Calculated properties

formula  space group  experiment  method  result
LaMnSi2  Cmcm  saturation moment per atom 0.45 μB (powder, 4.2 K, magnetisation extrapolated to infinite field)  DFT-r2SCAN  net magnetic moment μ 0.00 μ_B/atom
Ru(0001)–ZrO2(001) (tetragonal zirconia type) interface  -  -  r2SCAN+rVV10 with HSE06 band edges  electron Schottky barrier 1.64 eV